crystal  symmetry  case  method  remark  highest-frequency Γ mode without LO–TO splitting [cm^-1]  lab value
yttrium tin nitride YSn2N3  I4/mmm  -  PET-OMAD-S (machine-learned potential)  without LO-TO splitting  394  -
CCl3F3Si  C2/m  under 3 GPa  SevenNet-l3i5+D3(BJ) (machine-learned potential)  without LO-TO splitting  1134  -
C6Cl2N2S4  P2_1/c  under 6 GPa  rVV10  without LO-TO splitting  1541  -
InSc2Ni intermetallic  P4/mmm  -  MACE-MPA-0 (machine-learned potential)  without LO-TO splitting  207  -
antiperovskite AlLu3C  -  -  r2SCAN meta-GGA  without LO-TO splitting  406  -
vanadium molybdenum silicide V4MoSi3  I4/mcm  -  SevenNet-l3i5 (machine-learned potential)  without LO-TO splitting  505  -
Al3As2Sb  P-3m1  -  PET-OMat-S (machine-learned potential)  without LO-TO splitting  296  -
tetrafluorobenzene  P2_1/c  -  rVV10  without LO-TO splitting  3152  -
FePtNi3 intermetallic  Cmcm  -  EAM (force field)  without LO-TO splitting  297  -
SnZn2SeS2  C2/m  -  DFT (PBEsol)  without LO-TO splitting  316  -
barium ruthenium mercury nitride Ba2RuHgN  P4/mmm  -  HSE06 hybrid DFT  without LO-TO splitting  622  -
zinc zirconate  R3c  -  rigid-ion Morse (force field)  without LO-TO splitting  866  -
Sc4Pd3In intermetallic  R-3m  -  DFT (PBEsol)  without LO-TO splitting  235  -
thallium rhodium selenide TlRhSe2  R-3m  -  DFT-LDA  without LO-TO splitting  231  -
hcp magnesium  -  +2% (0001) biaxial strain  DFT-LDA  doubtful: the k-mesh, or the interpolation on it, may be too coarse; without LO-TO splitting  257  unstrained Mg (hcp, P63/mmc): highest zone-centre phonon = 7.23 THz (290 K, Γ3+ mode, from force-constant fit to measured phonon data)
calcium metaniobate  C2/m  -  MACE-MPA-0 (machine-learned potential)  without LO-TO splitting  814  CaNb2O6 (Pbcn): highest zone-centre phonon = 904 cm⁻¹ (powder, FT-Raman at room temperature)